First-principles data

## VMo5N3 in P3m1, #156
DFT-PBEsol results
computed bandgap: 0.0 eV

## BZO (BaZrO3) in I4/mcm, #140, strained +6.75% in shear between [110] and [001]
GLLB-SC results
computed bandgap: 5.8 eV
expt.: unstrained BaZrO3 (perovskite, Pm-3m): band gap 5.0 eV (powder, optical spectroscopy)

## ZnSnSSe in P63mc
DD-RSH-CAM results
computed bandgap: 1.3 eV

## In8NAs4Sb3 in R3m, #160
vdW-DF3-opt2 results
remark: doubtful: it includes the strain energy of another functional's geometry
formation energy per atom: 0.0 eV per atom

## MnAu8Cu2 in C2/m, #12, under biaxial strain of +1.5% in the (100) plane, other dimensions fixed
DFT-r2SCAN results
density of electronic states g(E) within roughly 0.4 eV on either side of the Fermi level: 0.296 states/eV per atom
spin polarization near the Fermi level: -3.51 %
largest single-site spin moment (m_max): 4.412 Bohr magnetons
strain energy per atom: 6.884 meV/atom
average of the two in-plane principal stresses (tension taken as positive): 4.290 GPa

## HfGa2-type TiAl2, (100)-plane biaxial strain: -1.6%
DFT-PBEsol results
computed bandgap: 0.0 eV

## InTlF6 in R-3, #148, constrained to the InRhF6 lattice
DFT-HSE06 results
computed bandgap: 4.9 eV

## FeAu8 in I4/mmm
DFT-r2SCAN results
remark: doubtful: it includes the strain energy of another functional's geometry
formation energy per atom: 0.1 eV per atom